First-principles data

monoclinic zirconium(IV) chloride in P2/c, No. 13, -2.4% equibiaxial strain in (010) by HSE06@PBE → calculated VBM–CBM gap 5.17 eV
trigonal Cd4SSe2Te in P3m1, No. 156, -1% equibiaxial strain in (0001) by TASK → calculated VBM–CBM gap 1.30 eV
trigonal MoWSe4 in P-3m1, No. 164, uniaxial [11-20] strain of -1.2% by HSE06@PBE → calculated VBM–CBM gap 1.20 eV; vs measured: Mo0.5W0.5Se2 (monolayer, P63/mmc): optical gap 1.63 eV (monolayer, 12 K, photoluminescence)
Mg4SeTe3 in P3m1, -1% biaxial strain in the (0001) plane by LDA → calculated VBM–CBM gap 1.62 eV
hexagonal germanium monoselenide in P63mc, No. 186 by HSE06 → calculated VBM–CBM gap 1.05 eV; vs measured: GeSe (Pnma): band gap 1.0 eV (single crystal, optical absorption)
tetragonal CsLiSnN2 in P-4m2, No. 115 by PBE+D3 → calculated VBM–CBM gap 0.63 eV
Cs2Pb2Cl3Br3 in P4mm by PBE → calculated VBM–CBM gap 1.47 eV; vs measured: CsPbBr1.5Cl1.5 (alloy, Pnma): band gap 2.6 eV (diffuse reflectance)
ZnO in P4/mmm, -2.4% biaxial strain in the (001) plane by HSE06 (remark: doubtful: the step to a band edge, which was taken from another method's bands, may not hold here) → calculated VBM–CBM gap 1.29 eV; vs measured: ZnO (phase not stated): band gap 3.4 eV (intrinsic, undoped)